Crystal  Space group  System  Theory  Remark  Result  observed
Nb5Pd4As4  -  (110) thin film, about 7 Å thick, with Au for the outermost Pd  GGA-PBEsol  -  workfunction 4.75 eV  -
MgHg2Te3  Cmc2_1  (100) surface, 20.6 Å film  r2SCAN+SOC  doubtful: it includes the strain energy of another functional's geometry  surface energy 0.12 J m⁻²  -
HfZrTaNbSn2  C2  -  GGA-PBEsol  -  bulk modulus K 139 GPa  -
Y6RuRh5  Cmmm  Y_Rh[0] (site 1 of 3), 36-atom cell, from the pure elements  SG4  doubtful: it includes the strain energy of another functional's geometry  ΔEf 2.41 eV  -
NiAu2Sn4  C2/m  (001) surface, 17.3 Å film  HSE  -  workfunction 4.60 eV  -
La2Zr3Zn2  R3m  (11-20) surface, 12.7 Å film  GGA-PBEsol  -  workfunction 3.43 eV  -
CoCrO4  C2/c  -  optPBE-vdW  -  maximum site-projected spin moment 2.482 μB  -
zircon-type ScVO4  -  (110) surface, 4.8 Å film  BLYP  -  electron affinity (EA) 4.54 eV  -
chalcopyrite AgAlS2  -  -  PET-OMat-S (machine-learned potential)  -  volume per atom 21.6 Å^3/atom  volume 20.80 Å³/atom (diffraction)
Zr8C4O  P-4m2  V_C[0] (site 1 of 3), 26-atom cell  GGA-PBEsol  -  DOS near EF (about ±0.4 eV) 0.593 states/eV per atom  -
YAgS2  C2  (100) surface, 13.3 Å film  r2SCAN+D3(BJ)-ATM  -  VBM depth below vacuum 6.26 eV  -
ZrSi2  P2_1/m  -  GGA-PBEsol  -  DOS near EF (about ±0.4 eV) 0.274 states/eV per atom; GH 102.7 GPa; Young's modulus E in the Hill approximation 245.9 GPa; Voigt-Reuss-Hill Poisson ratio ν_VRH 0.197; speed of sound (longitudinal, polycrystalline) 7.377 km s⁻¹; isotropic aggregate VS 4.531 km s⁻¹  ZrSi2 (Cmcm): Young's modulus 234.8 GPa (ceramic, 293 K, hot pressed, grain size 20-30 um), Poisson's ratio 0.22
Zr4Nb2Fe3Zn3  C2/m  -  SevenNet-0 (machine-learned potential)  -  elastic Debye temperature θD 246.2 K  -
AuAg  P-3m1  (0001) surface, 9.5 Å film  HSE  -  theoretical E_gap 0.00 eV  -
RhCu8  I4/mmm  Ag_Cu (next to 10 Cu and 2 Rh), 1 in 24  r²SCAN  -  lattice parameter along the a axis 7.658 Å; lattice constant c 3.675 Å; mean distance between the dopant and its 12 nearest neighbours 2.614 Å; change in average atomic volume 1.907 %  -
SrMg5In2  Immm  Al_In, 1 in 6  r²SCAN  -  substitution energy 0.56 eV  -